When Na2FeSe2 in Ibam (transition: Néel) is calculated with r2SCAN linear response, mean field, the linear-response MFA antiferromagnetic transition temperature T_N is 671 K.

We ran DFT-PBE on CsAlSnSe3 in Cmc21 and found that its total magnetic moment per atom is 0.00 μ_B/atom.

We ran r2SCAN+rVV10 on NbVO3(OH) in Cc and found that its largest atomic magnetic moment is 1.90 μB, its μ_0M_s is 0.50 T and its energy by which FM order is favored over the best competing order is 14 meV per magnetic atom.

When Li3MgCd2P3 in P3m1 is calculated with DFT-r2SCAN, the total magnetic moment per atom is 0.00 μ_B/atom.

When BaGa2O4 in I-4 is calculated with DFT-r2SCAN, the total magnetic moment per atom is 0.00 μ_B/atom.

We ran DFT-r2SCAN on Ta5Ni2Ge3 in P21/m and found that its average volume per atom is 15.4 A^3/atom.

We ran DFT-PBEsol on LaPd2P2 in I4/mmm and found that its mass density is 8.05 g/cm3 and its total DOS at the Fermi energy is 0.31 per eV per atom.

When AgAuTe2Se2 in P2/c is calculated with DFT-r2SCAN, the average volume per atom is 26.7 A^3/atom.

When NiPd in P4/nmm is calculated with PBEsol+DMFT at 600 K with a fixed double counting, paramagnetic, the paramagnetic DMFT band gap is 0.0 eV, the correlation-induced mass enhancement calculated with DMFT is 2.1, the coefficient of the T-linear electronic heat capacity per formula unit in DMFT is 28.4 mJ/(mol K²), the largest equal-time local moment along one axis in DMFT is 1.07 μB and the largest dynamically screened local magnetic moment along a single axis in the paramagnetic phase (DMFT) is 0.5 μB.

We ran DFT-PBE on Cd2Mn3O8 in C2/m and found that its calculated E_gap is 1.31 eV.

We ran DFT-PBE on Ag3O4 in P2_1/c and found that its total magnetic moment per atom is 0.00 μ_B/atom.

We ran DFT-r2SCAN on CsMgAs in P4/nmm and found that its average volume per atom is 31.1 A^3/atom.

When RbLiWO4 in Cc is calculated with DD-r2SCANH with spin-orbit coupling, the calculated E_gap is 8.59 eV.

When alpha-ZrNI in Pmmn is calculated with DFT-r2SCAN, the formation energy is -1.65 eV atom⁻¹.

When Au3Ga2Sn in P63/mmc is calculated with DFT-r2SCAN, the average volume per atom is 20.2 A^3/atom.

When NaP2N3F2 in P3 is calculated with DFT-HSE06, the calculated smallest valence-to-conduction band separation at the same k-point is 6.20 eV, the mass density is 2.61 g/cm3 and the decomposition energy (negative if stable) is 63 meV atom⁻¹.

We ran DFT-r2SCAN on SrCuN in Pmmm and found that its formation energy is -0.51 eV atom⁻¹.

We ran DFT-r2SCAN on orthorhombic NaBF4 and found that its average volume per atom is 12.6 A^3/atom. In experiments on it, the volume is 12.11 Å³/atom (diffraction).

We ran DFT-r2SCAN on LiMnAlSb2 in P-4m2 and found that its average volume per atom is 26.0 A^3/atom.

When NaBC in P-6m2 is calculated with DFT-HSE06, the calculated E_gap is 0.91 eV.

We ran DFT-r2SCAN on Ni6Fe3Ge3O16 in C2 and found that its largest atomic magnetic moment is 3.65 μB, its μ_0M_s is 0.66 T and its energy by which FM order is favored over the best competing order is -82 meV per magnetic atom.

We ran DFT-r2SCAN on ScIn3 in I4/mmm and found that its total magnetic moment per atom is 0.00 μ_B/atom.

We ran r2SCAN+U on TiVO4 in I4_1md (remark: the magnetic order is undecided) and found that its largest atomic magnetic moment is 0.82 μB, its μ_0M_s is 0.19 T and its energy by which FM order is favored over the best competing order is 1 meV per magnetic atom.

We ran PBE0 on K2MgF4 in I4/mmm and found that its formation energy is -3.26 eV atom⁻¹.

When 2H-CuScO2 in P6_3/mmc is calculated with DFT-PBE, the calculated smallest valence-to-conduction band separation at the same k-point is 2.36 eV. In experiments on CuScO2 (3-layer polytype, R-3m), the optical gap is 3.88 eV (powder, UV-vis absorption spectra).

We ran DFT-PBE on Ag2BiO4 in I4_1/a and found that its average volume per atom is 13.8 A^3/atom.

We ran r2SCAN+rVV10 on Ca(OH)2·H2O in Pm and found that its formation energy is -1.66 eV atom⁻¹.

We ran DFT-r2SCAN on DyAgGe in P-62m (remark: 4f levels left out) and found that its calculated E_gap is 0.00 eV.

When SbBr3Cl6 in C2 is calculated with r2SCAN+D4, the total magnetic moment per atom is 0.00 μ_B/atom.

When LiLuGeO4 in P2/c is calculated with DFT-r2SCAN, the mass density is 7.41 g/cm3 and the cohesive energy (E_coh) is 5.62 eV atom⁻¹.

We ran PBEsol+DMFT at 600 K, paramagnetic on Na2CoS2 in Ibam and found that its largest equal-time local moment along one axis in DMFT is 2.79 μB, its largest dynamically screened local magnetic moment along a single axis in the paramagnetic phase (DMFT) is 2.7 μB and its paramagnetic DFT+DMFT gap is 1.9 eV.

We ran r2SCAN+rVV10 on K2CrSe2 in Ibam and found that its formation energy is -1.06 eV atom⁻¹.